{"formula": "ordered GeS0.5Se0.5", "sg": "Pmn21, no. 31", "case": "neutral S antisite on the Se site, biaxially strained by +2.4% in the (010) plane (ordered-cell indices), supercell of 32 atoms, chemical potentials of the pure elements", "xc": "rev-vdW-DF2", "defect formation energy [eV]": -0.26}
{"formula": "PtPd5Ge3", "sg": "Amm2, no. 38", "xc": "PET-OMat-S (machine-learned potential)", "average volume per atom [Å^3/atom]": 15.6}
{"formula": "hexagonal LaCl3", "sg": "P63/m, no. 176", "measured": "a = 7.478, c = 4.375 Å, density 3.84 g/cm³ (given as specific gravity)", "xc": "PBE", "unit-cell parameter a [angstrom]": 7.593, "unit cell dimension c [angstrom]": 4.372, "theoretical density [g/cm3]": 3.732, "mean nearest-neighbour distance [angstrom]": 2.957, "minimum atomic pair distance r_min [angstrom]": 2.957}
{"formula": "Co2SrAs2", "sg": "I4/mmm, no. 139", "xc": "PBE", "DOS within ~0.2 eV of E_F [states/eV per atom]": 0.671, "spin polarisation in the vicinity of the Fermi level [%]": 27.50, "highest spin moment of any atom [μ_B]": 0.498}
{"formula": "Sb4SeTe5", "case": "sheet", "xc": "HSE06@PBE", "ionization potential [eV]": 5.12}
{"formula": "VTiP4O14", "sg": "P1, no. 1", "case": "neutral vanadium antisite on the P site (site 2 of 4), 40-atom simulation cell", "xc": "PBE0", "remark": "doubtful", "calculated widest DOS gap near the Fermi level E_F [eV]": 3.693}
{"formula": "Al2B3N5", "sg": "C2, no. 5", "case": "(100) surface, 9.4 Å thick film", "xc": "PBE", "calculated E_gap [eV]": 3.53}
{"formula": "Ge5Si", "sg": "P3m1, no. 156", "case": "(11-20) surface, d_slab = 6.0 Å, hydrogen termination", "xc": "HSE06", "ionization potential [eV]": 5.10}
{"formula": "NbS2", "case": "neutral Nb-site vacancy in a sheet, 36-atom simulation cell", "xc": "optB88-vdW", "workfunction [eV]": 6.15}
{"formula": "Ti2PBr", "sg": "P-6m2, no. 187", "xc": "PBEsol", "remark": "doubtful: the average over energy may be far from the value at the Fermi level itself, and can even change the other way", "DOS within ~0.4 eV of E_F [states/eV per atom]": 0.431}
{"formula": "ordered Cs0.25Na0.75", "sg": "P4/mmm, no. 123", "xc": "MACE-MPA-0 (machine-learned potential)", "frequency of the highest optical mode at Γ in the computed cell [cm⁻¹]": 95.61}
{"formula": "Al6Cu2Ru", "sg": "P-3m1, no. 164", "case": "Mn incorporated on the Cu sublattice, substituted fraction x = 1/8", "xc": "PBE", "remark": "doubtful: it includes the strain energy of another functional's geometry", "substitution energy E_sub [eV]": 0.88}
{"formula": "NiPdSi2", "case": "(010) slab, film thickness ~11 Å, plane indexed on the ordered lattice, Sn replacing the outermost Si atoms", "xc": "PBEsol", "workfunction [eV]": 4.50}
{"formula": "SiGeN2O", "sg": "P21", "xc": "PBE", "calculated E_gap [eV]": 3.64}
{"formula": "ZrSn2S3Se3", "sg": "Cm", "xc": "LDA", "remark": "doubtful: the gap is so narrow that the bands may be inverted", "CBM effective mass [mₑ]": 0.69}
{"formula": "MoWS2Se2", "sg": "P-6m2, no. 187", "case": "neutral Mo-site vacancy, vs. pure elements, 24 atoms/cell", "xc": "PET-OMat-S+D3(BJ) (machine-learned potential)", "defect formation energy [eV]": 6.46}
{"formula": "L12 Rh3Hf", "case": "neutral Rh-site vacancy, 32-atom simulation cell", "xc": "r2SCAN", "DOS within ~0.4 eV of E_F [states/eV per atom]": 0.892}
{"formula": "In2SbBi", "sg": "R3m, no. 160", "case": "neutral Bi-site vacancy, +0.8% equibiaxial strain in (0001) ∥ cubic {111}, supercell size: 28 atoms, pure elemental reservoirs", "xc": "PBEsol", "defect formation energy [eV]": 1.83}
{"formula": "Al2VMn3B4", "sg": "Cm, no. 8", "xc": "MACE-MPA-0 (machine-learned potential)", "bulk modulus B [GPa]": 224}
{"formula": "Nb3TaAsP3", "sg": "Cm, no. 8", "case": "neutral P antisite on the Nb site (site 1 of 3), vs. pure elements, 24 atoms/cell", "xc": "r²SCAN+SOC", "remark": "doubtful: it includes the strain energy of another functional's geometry", "defect formation energy [eV]": 4.35}
{"formula": "CuMnSb", "sg": "I-4m2", "case": "Ge substituting for Sb, 1 in 8", "xc": "MACE-MPA-0 (machine-learned potential)", "substitution energy E_sub [eV]": 0.09}
{"formula": "FeSi-type RuSi", "sg": "P213, no. 198", "case": "(001) surface, 4.7 Å thick film", "xc": "PBE", "mean nearest-neighbour distance [angstrom]": 2.400, "slab thickness between the outermost nuclei [angstrom]": 3.035, "minimum atomic pair distance r_min [angstrom]": 2.396}
{"formula": "SnGeSeTe", "sg": "R3m, no. 160", "case": "neutral Te antisite on the Se site, vs. pure elements, 28 atoms/cell", "xc": "PBE", "remark": "doubtful", "defect formation energy [eV]": 0.37}
{"formula": "Ir5Ru3", "sg": "Amm2, no. 38", "case": "neutral Ru-site vacancy (site 1 of 3), 32-atom simulation cell", "xc": "r2SCAN", "average displacement of first-nearest-neighbor atoms away from the defect site [angstrom]": -0.020, "maximum displacement of a host atom from its unrelaxed position [angstrom]": 0.032}